- Hf2TiN2 (R-3m): PET-OMAD-S (machine-learned potential) formation energy from the elements -1.60 eV per atom
- trigonal Pt1 S5 Se1 Sn2 (No. 156): r2SCAN+D3(BJ) hole effective mass (harmonic mean over directions) 1.547 m_e, GH 24.45 GPa, Young's modulus (Voigt–Reuss–Hill average) 60.72 GPa, c11 148.6 GPa, c12 41.47 GPa
- tetragonal intermetallic W4MoAl (No. 123): PBEsol calculated E_gap 0.00 eV
- cubic intermetallic Mo6IrAl (No. 200): r2SCAN+SOC mean atomic volume 15.3 Å³/atom
- ScInAlGaN4 (Cm): PET-OMat-S (machine-learned potential) highest Γ-point phonon frequency of the simulation cell 634.4 cm-1
- hexagonal FeGaO3 (iron gallium oxide) (No. 194): LDA (remark: not the ground state) net magnetization 0.92 μB per atom [measured: FeGaO3 (orthorhombic Pc2_1n, Pna21): saturation moment per atom 0.09 μB (ceramic, 5 K, vibrating sample magnetometry)]
- trigonal As1 B2 Ga1 N2 (No. 156): rVV10 mean atomic volume 12.1 Å³/atom
- cubic BeZn3Te4 (beryllium zinc telluride) (No. 215), under biaxial strain of +1.5% in the (111) plane: PBEsol+D3(BJ) static k value 10.6
- cubic TaRhGe (tantalum rhodium germanide) (No. 216): PBEsol static k value 26.6
- TiAl2 (P6222), on the lattice of TiSi2: r2SCAN lowest ω_opt(Γ) (< 0 if imaginary) -161.5 cm-1
- tetragonal Co2 P1 Si1 Y1 (No. 107): PBEsol (remark: without LO-TO splitting) highest optical phonon frequency at Γ 398 cm-1
- tetragonal intermetallic TaPd (No. 129): r2SCAN cell parameter a 3.288 Å, c-axis length 6.065 Å, ρ_calc 14.56 g/cm3, average nearest-neighbor distance ⟨dNN⟩ 2.695 Å, shortest Pd nearest-neighbour distance 2.695 Å, maximum first-shell bond length around palladium 3.288 Å
- Zn2STe (P3m1), +2.4% biaxial strain in the (11-20) plane: Stillinger-Weber (force field) (remark: without LO-TO splitting) highest optical phonon frequency at Γ 421 cm-1
- orthorhombic Y2Rh2PbSi (yttrium rhodium lead silicide) (No. 74): r2SCAN+SOC DOS near EF (about ±0.4 eV) 0.649 states/eV per atom, enthalpy of mixing ΔH_mix from the P4/nmm end members YRhSi and YRhPb 56.28 meV per atom
- hexagonal Co1 Ge1 N2 (No. 194): vdW-DF2 lowest ω_opt(Γ) (< 0 if imaginary) 52.12 cm-1
- α-Ti (No. 194): r2SCAN mean atomic volume 17.3 Å³/atom [measured: volume 17.66 Å³/atom (diffraction)]